Within r²SCAN, the (10-1) surface of Cu2InAlSe2S2 (P1) is found to have a γ$_{surf}$ of 0.5 J/m².
AlF$_3$ (aluminium fluoride) (Pmmn) was studied in r²SCAN, where its average volume per atom equals 13 Å^3/atom. Experiment gives AlF3 (R-3c) a volume of 10.92 Å³/atom (diffraction).
Within r2SCAN+rVV10, a (100) slab of Tl$_2$WO$_4$ (thallium(I) tungstate) (P$\bar{1}$) is found to have a γ$_{surf}$ of 0.4 J/m².
MgWN$_2$ (P$\bar{6}$m2) was studied in r²SCAN, where its G equals 209 GPa and its modulus of elasticity equals 500 GPa.
Ru9Al7 (Pm-3m) was studied in r²SCAN, where its maximum local magnetic moment equals 1.40 μ_B, its magnetic polarization J equals 0.00 T, its magnitude of the spin polarization at the Fermi level equals 0.00 % and its E(lowest non-FM order) − E(FM) equals -57 meV per magnetic atom.
Within r2SCAN+rVV10, CsTl$_3$F$_4$ (Pm) is found to have an average volume per atom of 22 Å^3/atom.
Within r²SCAN, Co$_2$Pt$_9$ (I4/mmm) is found to have a G of 78 GPa and a modulus of elasticity of 213 GPa.
GeTa$_4$Mo$_4$Se$_{15}$ (Cm) was studied in r²SCAN, where its average volume per atom equals 23 Å^3/atom.
HfV$_2$O$_7$ (hafnium pyrovanadate) (P2$_1$/c) was studied in r²SCAN, where its ΔH$_f$ equals -2.9 eV per atom.
LaVO$_4$ (lanthanum vanadate) (I4$_1$/a) was studied in HSE, where its calculated minimum direct band gap equals 4.80 eV and its calculated SOC-corrected band gap equals 4.68 eV. Measurements on LaVO4 (monoclinic monazite, P21/c) find a band gap of 3.5 eV (powder).
Within r2SCAN+rVV10, Sc3IrS6 (Fdd2) is found to have an average volume per atom of 20 Å^3/atom.
Within r²SCAN, Y$_3$GaS$_2$ (Immm) is found to have an average volume per atom of 23 Å^3/atom.
CaTh$_4$N$_4$ (I4/m) was studied in r²SCAN, where its calculated density equals 9.84 g/cm3, its cohesive energy E$_c$ equals 6.40 eV per atom and its D(E$_F$) equals 0.527 per eV per atom.
Within r²SCAN, a neutral N vacancy in SrB5C2N3 (Cmcm) is found to have a total magnetic moment change ΔM upon vacancy formation of 1 μ_B.
Within r2SCAN+D4, a (012) slab of H$_2$BPO$_5$ (P1) is found to have a γ$_{surf}$ of 0.6 J/m².
KGaSe$_2$ (I4/mcm) was studied in the study of doping limits (r2SCAN, against HSE06's band edges), where its E$_{pin}$(p-type) − E$_{VBM}$ equals -0.48 eV and its CBM energy minus n-type Fermi-level pinning energy equals 1.07 eV.
Within r²SCAN, Ti3Ta5Ir8Cu3Si8 (Amm2) is found to have a ΔH$_f$ of -0.7 eV per atom.
A (01$\bar{1}$2) slab of Ca$_4$BiO$_6$ (R3) was studied in r2SCAN+rVV10, where its γ$_{surf}$ equals 0.8 J/m².
Within HSE, BeZnSi$_2$As$_4$ (I$\bar{4}$) is found to have a calculated minimum direct band gap of 1.76 eV and a calculated SOC-corrected band gap of 1.65 eV.
A (0001) slab of Hf$_3$Sn$_2$C$_2$ (R$\bar{3}$m) was studied in r²SCAN, where its workfunction equals 5.2 eV.
Within r²SCAN, Cs2Sc6S9 (P-31m) is found to have a ΔH$_f$ of -2.1 eV per atom.
Ba$_2$In$_2$O$_5$ (barium indate) (Ima2) was studied in r2SCAN+U, where its average volume per atom equals 17 Å^3/atom. Measurements on Ba2In2O5 (Ima2) find a volume of 16.97 Å³/atom (diffraction).
The (0001) surface of HgSi2O4 (R-3m) was studied in r²SCAN (remark: may be polar), where its γ$_{surf}$ equals 1.4 J/m².
Sc$_3$TlSb$_2$Te$_2$ (R$\bar{3}$m) was studied in r²SCAN, where its K$_0$ equals 49 GPa.